hexagonal AgGe2Li (space group P-6m2, no. 187) by r2SCAN meta-GGA → V/N 33.8 Å³ per atom
lacunar spinel GaNb4S8 by TM → V/N 19.0 Å³ per atom; vs experiment: volume = 19.15 Å³/atom (50 K, diffraction)
tetragonal CaPPd2Si (space group I4mm, no. 107), -0.5% uniaxial deformation along [100] by r2SCAN meta-GGA → V/N 16.9 Å³ per atom
Ga3AlTeSe3 (space group P3m1), at 3 GPa by rev-vdW-DF2 → V/N 24.4 Å³ per atom
tetragonal Ga5N4P (space group I-4m2, no. 119) by MACE-MPA-0 (machine-learned potential) → V/N 13.2 Å³ per atom
monoclinic Ge4NiPt3 (space group Pm, no. 6) by HSE06 hybrid DFT → V/N 15.5 Å³ per atom
tetragonal BaCu2O2 (space group I4_1/amd, no. 141), -1% uniaxial deformation along [100] by rigid-ion Morse (force field) → V/N 15.9 Å³ per atom; vs experiment: unstrained BaCu2O2 (I41/amd): volume = 16.48 Å³/atom (diffraction)
monoclinic MoNbSSe5W (space group Cm, no. 8) by r²SCAN+D3(BJ) → V/N 20.5 Å³ per atom
orthorhombic CdSe3Zn2 (space group Cmc2_1, no. 36) by SevenNet-0+D3(BJ) (machine-learned potential) → V/N 24.6 Å³ per atom
monoclinic MoO5P (space group C2/c, no. 15), external pressure of 2 GPa by DFT (PBEsol) → V/N 12.0 Å³ per atom; vs experiment: MoO5P (Cc) at ambient pressure: volume = 12.23 Å³/atom (300 K, diffraction)
cubic CmPd3 (space group Pm-3m, no. 221), +1.5% uniaxial deformation along [110] by r2SCAN meta-GGA → V/N 17.8 Å³ per atom
Ba3HfZr2Sb6 (space group C2/m) by BEEF-vdW → V/N 32.9 Å³ per atom
tetragonal MnSnSr (space group P4/nmm, no. 129), external pressure of 1.5 GPa by r2SCAN meta-GGA → V/N 27.2 Å³ per atom; vs experiment: MnSnSr (P4/nmm) at ambient pressure: volume = 27.89 Å³/atom (diffraction)
hexagonal Au2Ni7 (space group P-62m, no. 189) by r2SCAN meta-GGA → V/N 12.5 Å³ per atom
orthorhombic N6WZr3 (space group Cmc2_1, no. 36) by DFT (PBEsol) → V/N 12.2 Å³ per atom
tetragonal IrO4Sr2 (space group P4/mmm, no. 123) by DFT (PBEsol) → V/N 16.0 Å³ per atom; vs experiment: IrO4Sr2 (I41/acd): volume = 13.89 Å³/atom (diffraction)
C2H12F6N6Ti (space group C2/m), +1.2% biaxial strain in the (001) plane by SevenNet-0+D3(BJ) (machine-learned potential) → V/N 9.9 Å³ per atom
4H-CGe (space group P6_3mc, no. 186) by r2SCAN meta-GGA → V/N 11.9 Å³ per atom
monoclinic S4TeTl2 (space group C2/m, no. 12) by r²SCAN+D3(BJ) → V/N 26.6 Å³ per atom
orthorhombic HgMgTe3Zn (space group Imm2, no. 44) by DFT (PBEsol) → V/N 31.9 Å³ per atom
trigonal ordered W0.25Mo0.75S0.5Se1.5 (space group P3m1, no. 156) by GFN1-xTB (tight binding) (remark: doubtful: it relaxed to a cell whose proportions differ from the given one's by over 8%) → V/N 19.1 Å³ per atom
tetragonal AuIn8 (space group I4/mmm, no. 139) by r2SCAN meta-GGA → V/N 24.9 Å³ per atom
tetragonal FeGaHf4 (space group P4/mcc, no. 124) by r2SCAN meta-GGA → V/N 19.1 Å³ per atom
monoclinic MoPt2Te6 (space group C2/m, no. 12) by r²SCAN+rVV10 → V/N 26.3 Å³ per atom
triclinic AlGa4NP4 (space group P1, no. 1), -2.4% equibiaxial strain in (001) by PET-OMAD-S (machine-learned potential) → V/N 17.4 Å³ per atom
Na2LiMnH6 (space group P-3m1) by PET-OMat-S (machine-learned potential) → V/N 11.4 Å³ per atom
rhombohedral Al3Pu (space group R-3m, no. 166), +1.2% uniaxial deformation along [11-20] by MACE-MPA-0 (machine-learned potential) (remark: not the ground state) → V/N 19.5 Å³ per atom
orthorhombic AlCuPt3Ti (space group Amm2, no. 38) by MACE-MPA-0 (machine-learned potential) → V/N 14.9 Å³ per atom
cubic AuSbSn (space group F-43m, no. 216) by PET-OMAD-S (machine-learned potential) → V/N 25.5 Å³ per atom
IrNi5CuAg (space group Immm) by MACE-MPA-0 (machine-learned potential) → V/N 12.4 Å³ per atom
hexagonal TeZr2 (space group P6_3/mmc, no. 194) by BLYP → V/N 26.0 Å³ per atom
tetragonal O6Pb2ScTa (space group I4/m, no. 87), external pressure of 6 GPa by DFT (PBEsol) → V/N 12.7 Å³ per atom